Simulation summary

- tetragonal AlIn2Ti3 (P4/mmm): r²SCAN+SOC theoretical band-gap energy 0.00 eV
- monoclinic AlAs3Ga2InSb (Cm), +2% (100) biaxial strain, out-of-plane dimension fixed: r2SCAN meta-GGA theoretical band-gap energy 0.36 eV
- monoclinic Br2Ge4O2S (C2/m): evGW0@r²SCAN theoretical band-gap energy 1.96 eV
- BaSrI3Cl (R3m): HSE06 hybrid DFT theoretical band-gap energy 4.85 eV
- Ga2AsPSe6Te2 (P1): HSE06 hybrid DFT theoretical band-gap energy 1.14 eV
- tetragonal LuMgNO (P4/mmm), using the MgScNO cell parameters: r²SCANh theoretical band-gap energy 1.49 eV
- Cu2HgSnSe2STe (Cm): HSE06 hybrid DFT (remark: doubtful) theoretical band-gap energy 0.47 eV
- tetragonal C4N4PtZn (P4_2/mcm): HSE06 hybrid DFT theoretical band-gap energy 5.51 eV
- tetragonal Ga2HfTi (P4/mmm): r²SCAN+rVV10 theoretical band-gap energy 0.00 eV
- SrSb (Immm): r2SCAN meta-GGA theoretical band-gap energy 0.00 eV
- hexagonal CaPd4YZn2 (P-6m2): r2SCAN meta-GGA theoretical band-gap energy 0.00 eV
- triclinic AgInSeTe (P1): BEEF-vdW theoretical band-gap energy 0.00 eV
- YZrSn (P4/nmm): GGA-PBEsol theoretical band-gap energy 0.00 eV
- monoclinic Si2Sn (P2/m): HSEsol theoretical band-gap energy 0.43 eV
- rhombohedral BSe (boron monoselenide) (R3m), using the BS cell parameters: HSE06 hybrid DFT theoretical band-gap energy 2.27 eV
- 2H-tungsten diselenide, +4.5% biaxial strain parallel to (0001): r²SCANh theoretical band-gap energy 0.95 eV [measured: unstrained WSe2 (P63/mmc): band gap = 1.35 eV (295 K, optical absorption and photoresponse)]